Calculated properties

| Compound | Symmetry | System | Method | Result | expt. |
|---|---|---|---|---|---|
| CuAu-ordered Ga$_{2}$AsP | - | - | PET-OMAD-S (machine-learned potential) | energy of mixing from GaP and GaAs in the F-43m structure 6.064 meV/atom | - |
| SnSSe | P63mc | under +1.6% of biaxial strain in the (0001) plane (on the ordered crystal's own axes) | HSE06 | theoretical widest gap near the Fermi level 1.185 eV; theoretical gap between filled and empty levels 1.185 eV | SnSSe (alloy, P-3m1): band gap 1.59 eV (nanostructure, diffuse reflectance) |
| SiGe$_{2}$N$_{4}$ | I$\bar{4}$2d | - | r2SCAN | theoretical band gap 2.8 eV | - |
| Rb$_{5}$Sr$_{2}$Bi$_{3}$(100) surface | I4/mmm | film 5.9 angstroms in thickness | PBEsol | mean distance to the nearest neighbour 3.532 Å; distance between the film's outermost nuclei 9.015 Å; shortest distance between two atoms 3.309 Å | - |